Computed values

When NaTl3Cu4Te2O12 (C2/m) is calculated with DFT-r2SCAN (remark: not the ground state), the largest spin moment on one atom is 0.659 μB.
When Mg6IrPd2(10-10) (P-3m1) (7.9 Å thick film) is calculated with DFT-HSE06, the work function is 3.75 eV.
When YMgZn11 (C2/m) (middle one of the dopant pairs) is calculated with DFT-PBEsol, the density of states within about 0.4 eV of the Fermi level is 0.240 states/eV per atom and the interaction energy of the pair (negative for attraction) is -0.040 eV.
When ScRhAu2(100) (I-4m2) (6.1 Å thick film) is calculated with BLYP, the work function is 3.47 eV.
We ran DFT-r2SCAN on N_C (site 6 of 8) in TiSi7C8 (Cm) (site fraction 1/16) and found that its lattice constant a is 21.20 Å, its lattice constant b is 3.088 Å, its lattice constant c is 5.363 Å, its mean distance from the doped site to its 4 nearest neighbours is 1.925 Å and its change in volume per atom is -0.569 %.
When FeIr3Ga2 (P4/mmm) is calculated with DFT-PBEsol, the transverse speed of sound in a polycrystal is 2.283 km/s and the elastic Debye temperature is 320.9 K.
We ran DD-r2SCANH on clinoenstatite-type MgGeO3 and found that its theoretical widest gap near the Fermi level is 6.456 eV and its theoretical gap between filled and empty levels is 6.456 eV. When MgGeO3 (Pbca) is measured, the optical gap is 5.68 eV (polycrystal, 295 K, diffuse reflectance).
We ran r2SCAN+SOC on Ga_Zn in Y6RhZn (C2/m) (site fraction 1/4) (remark: doubtful: it includes the strain energy of another functional's geometry) and found that its substitution energy is -0.48 eV.
We ran HISS+SOC on RbK2SnSb3 (Cm) and found that its theoretical band gap is 0.25 eV.
When Hg_Ga (11-fold site) in Co2Ga3 (P-3m1) (with 11.1% mercury) is calculated with DFT-r2SCAN, the lattice constant a is 4.066 Å, the lattice constant c is 4.964 Å, the mean distance from the doped site to its 11 nearest neighbours is 2.803 Å and the change in volume per atom is 6.390 %.
When Se substituting for C (site 3 of 3) in AgC4N3 (Cm) (1 in 16) is calculated with rev-vdW-DF2 (remark: doubtful: it relaxed to a cell whose proportions differ from the given one's by over 8%), the substitution energy is 1.99 eV.
When the (100) surface of Ba2MgBi2 (Cmc21) (5.0 Å film) is calculated with HSEsol, the theoretical smallest direct gap is 1.413 eV.